We ran revPBE+D3 on weissbergite (TlSbS2) [P-1] (remark: D3 may have made this false) and found that its lattice constant a is 6.288 Å, its lattice constant b is 6.417 Å, its lattice constant c is 11.909 Å, its cell angle α is 102.20 degrees, its cell angle β is 99.28 degrees and its cell angle γ is 103.53 degrees. In experiments on it, a = 6.123, b = 6.293, c = 11.838 Å (on the paper's own axes).
When CrSmO3 [Pnma] is calculated with LAK, the lattice constant a is 5.584 Å, the lattice constant b is 7.726 Å and the lattice constant c is 5.406 Å. As measured, it has a = 5.501, b = 7.645, c = 5.368 Å (polycrystal, 295 K, powder X-ray diffraction, on the paper's own axes).
We ran PBE+D3 on wurtzite-stannite CdCu2GeS4 [Pmn21] and found that its lattice constant a is 7.665 Å, its lattice constant b is 6.509 Å and its lattice constant c is 6.278 Å. When it is measured, a = 7.692, b = 6.555, c = 6.299 Å (diffraction, on the paper's own axes).
We ran PBE on chalcopyrite ZnSiAs2 and found that its lattice constant a is 5.668 Å and its lattice constant c is 11.046 Å. In experiments on it, a = 5.606, c = 10.886 Å (experimental value quoted from earlier work).
We ran LDA on HoNiSb [F-43m] and found that its lattice constant a is 6.171 Å. In experiments on it, a = 6.262 Å (MgAgAs type (half-Heusler)).
When Ta2Tl4S11 [P-1] is calculated with rVV10, the lattice constant a is 7.771 Å, the lattice constant b is 8.940 Å, the lattice constant c is 13.507 Å, the cell angle α is 72.83 degrees, the cell angle β is 88.73 degrees and the cell angle γ is 86.41 degrees.
When Rb(H2SeO3)(HSeO3) [P212121] is calculated with optB88-vdW, the lattice constant a is 5.922 Å, the lattice constant b is 6.215 Å and the lattice constant c is 17.794 Å. In the lab, it shows a = 5.919, b = 6.252, c = 17.951 Å (diffraction, on the paper's own axes).
When C15 CaAl2 [Fd-3m] is calculated with vdW-DF3-opt2, the lattice constant a is 7.947 Å. As measured, CaAl2 (Fd-3m) has a = 8 Å (C15).
When Ba(N3)2 [P21/m] is calculated with r2SCANh, the lattice constant a is 5.446 Å, the lattice constant b is 4.384 Å, the lattice constant c is 9.617 Å and the cell angle β is 99.23 degrees. When Ba(N3)2 (P21/m) is measured, a = 5.448, b = 4.399, c = 9.613 Å (single crystal, single-crystal X-ray diffraction, on the paper's own axes).
We ran vdW-DF2 on alpha-MoO3 and found that its lattice constant a is 14.784 Å, its lattice constant b is 3.736 Å and its lattice constant c is 4.004 Å. Measurements on it find a = 13.864, b = 3.698, c = 3.958 Å (powder X-ray diffraction, on the paper's own axes).
When columbite-(Mn) (Nb2MnO6) is calculated with HSE06, the lattice constant a is 14.447 Å, the lattice constant b is 5.785 Å and the lattice constant c is 5.066 Å. In the lab, Nb2MnO6 (Pbcn) shows a = 14.424, b = 5.761, c = 5.084 Å (diffraction, on the paper's own axes).
We ran PBE on AgSbO3 [Fd-3m] and found that its lattice constant a is 10.431 Å. As measured, it has a = 10.32 Å (pyrochlore type, X-ray powder diffraction).